[r2SCAN meta-GGA] strontium calcium molybdenum oxide Sr₂CaMoO₆ (P2₁/c): magnetization M = 0.00 μB per atom
[r2SCANh] Ag₃₂O₁₅N₁₆TeS₈ (P1): magnetization M = 0.00 μB per atom
[HSE06 hybrid DFT] ZnBe3Se4 (Pmm2): calculated direct band gap = 3.35 eV
[r2SCAN meta-GGA] CaAgHgScO₄ (P2/m): formation energy per atom = -2.18 eV/atom
[r2SCAN meta-GGA] scandium zirconium nitride Sc₄ZrN₄ (I4/m): bulk modulus B = 177 GPa
[r2SCAN+rVV10] WTeS (Cm): magnetization M = 0.00 μB per atom
[G0W0 with spin-orbit coupling] cadmium ruthenium chloride Cd₂RuCl₆ (Pnnm): calculated band gap = 2.48 eV
[r2SCAN meta-GGA] CoGe₂O₆ (P4₂/mnm): elastic shear modulus = 136 GPa, modulus of elasticity in tension = 348 GPa
[r2SCAN meta-GGA] Be₅Ge₂Si₃N₁₀ (I-4), (310)-oriented surface: γ_surf = 2.55 J/m^2
[r2SCAN+rVV10] LiAl₂O₂N (Cmc2₁): theoretical density = 2.94 g/cc, energy above the convex hull of competing phases = 33 meV/atom, cohesive energy per atom = 5.80 eV/atom
[r2SCAN meta-GGA] LaCu6Ti4Ru4O24 (Pmm2): formation energy per atom = -1.87 eV/atom
[r2SCAN meta-GGA] scandium aluminum nitride Sc₉Al₄N₆ (Cmcm): elastic shear modulus = 82 GPa, modulus of elasticity in tension = 205 GPa
[r2SCAN+rVV10] nickel platinum gallium sulfide Ni₇PtGa₁₆S₃₂ (C2/m): calculated band gap = 0.38 eV
[HSE06 hybrid DFT] Si₄Te₅Se₃ (I-4c2): calculated direct band gap = 2.19 eV
[revTPSS] D023-ZrGa₃: theoretical density = 7.46 g/cc, total DOS at the Fermi energy = 0.22 per eV per atom
[r2SCAN meta-GGA] Rh2TiAl (I4/mmm), (213) surface: work function = 4.15 eV
[r2SCAN meta-GGA] W-Fe-Al compound W₈Fe₂Al (P4/nmm) (remark: the magnetic order is undecided): magnetization M = 0.40 μB per atom
[HSE06 hybrid DFT] Ba2MnWO8 (I-4): calculated direct band gap = 2.16 eV
[r2SCAN meta-GGA] Cu₁₆Se₃S₅ (P1): formation energy per atom = -0.17 eV/atom
[r2SCAN meta-GGA] Cu15Si4 (I-43d): theoretical density = 7.97 g/cc, energy above the convex hull of competing phases = 2 meV/atom, cohesive energy per atom = 4.14 eV/atom, total DOS at the Fermi energy = 0.20 per eV per atom; vs lab value: density = 7.78 g/cm³ (cubic)
[r2SCAN+rVV10] K₂SbOF₅ (P3₁): formation energy per atom = -2.68 eV/atom
[r2SCAN+rVV10] palladium arsenide Pd₉As₈ (Fm-3m), (311)-oriented surface: γ_surf = 0.86 J/m^2
[r2SCAN meta-GGA] Ag₂TiTeO₆ (R3): formation energy per atom = -1.48 eV/atom
[r2SCAN+U+rVV10] copper zirconium titanium oxide CuZrTiO₅ (P2₁2₁2₁): cell volume per atom = 11.0 A^3/atom; vs lab value: volume = 11.01 Å³/atom (295 K, diffraction)